First-principles data

* Ti2TaBa3O9 (space group P4/mmm, No. 123), +3.38% shear strain between [100] and [001]: r2SCAN average nearest-neighbor distance 2.146 angstrom, shortest Ba–X distance (X in the first shell) 2.726 angstrom, distance from barium to the furthest atom in its first coordination sphere 3.016 angstrom
* SnGe3Se4 (space group Cmmm, No. 65): SevenNet-0 (machine-learned potential) lowest zone-center optical phonon frequency (negative if imaginary) -117.3 cm⁻¹
* AlBNSb (space group Cm, No. 8): PBEsol N(E) within ~0.2 eV of EF 0.280 states/eV per atom
* InKBr2 (space group P-3m1, No. 164): PET-OMAD-S (machine-learned potential) formation enthalpy -1.23 eV atom⁻¹
* GaLiO2 (space group P4/mmm, No. 123), -1.6% uniaxial strain along [001]: LDA mean strain normal to the load axis 0.395 %
* LiMnAsO4 (space group I-4): PBE+U calculated band gap 2.44 eV
* Ge2Bi4Se3Te5 (space group R3m, No. 160): rev-vdW-DF2 density ρ 7.485 g/cm^3, average nearest-neighbor distance 2.962 angstrom, a 4.239 angstrom, unit cell dimension c 79.37 angstrom, first-shell ⟨d⟩ at the Bi site 3.217 angstrom
* ReMoW2S8 (space group Cm, No. 8), +2% biaxial strain in the (100) plane: PBE+D3(BJ) a 24.58 angstrom, lattice constant b 3.207 angstrom, unit cell dimension c 5.563 angstrom, density ρ 7.045 g/cm^3, average nearest-neighbor distance 2.404 angstrom, shortest Mo–X distance (X in the first shell) 2.415 angstrom
* Cu2CaO2 (space group I41/amd, No. 141): PBE static dielectric constant ε0 45.6
* Ni3Mn6Mo2V (space group R-3m, No. 166): PBE a 5.121 angstrom, unit cell dimension c 19.02 angstrom
* TaIrCo2 (space group P4/mmm): PET-OMat-S (machine-learned potential) G_VRH 154.9 GPa, Young's modulus E in the Hill approximation 387.1 GPa, elastic stiffness constant C11 417.5 GPa, elastic stiffness constant C12 224.0 GPa, elastic stiffness constant C13 163.2 GPa, elastic stiffness constant C33 390.9 GPa
* Ni2GeSi (space group Pmc21), +1.5% biaxial strain in the (001) plane: PBEsol DOS at the Fermi level 0.290 states/eV per atom, strain-induced change in total energy 4.359 meV/atom, direction-averaged in-plane stress σip (positive for tension) 3.747 GPa
* Ni6Pt2GeSi7 (space group Pm, No. 6), -3% biaxial strain in the (001) plane: PBE a 5.160 angstrom, lattice constant b 3.330 angstrom, unit cell dimension c 11.98 angstrom, density ρ 8.164 g/cm^3, average nearest-neighbor distance 2.314 angstrom, shortest Ge–X distance (X in the first shell) 2.380 angstrom
* LiNbO3-type GaFeO3 (space group R3c): r2SCAN (remark: not the ground state) cell volume per atom 10.0 Å^3/atom
* cubic TaNaO3 (space group Pm-3m, No. 221): GW (G0W0@PBEsol) calculated band gap 3.70 eV [measured: TaNaO3 (perovskite, Pnma): band gap = 4.0 eV (powder, diffuse reflectance)]
* CsNaGeCl6 (space group F-43m, No. 216): PBE+D3(BJ) calculated band gap 1.53 eV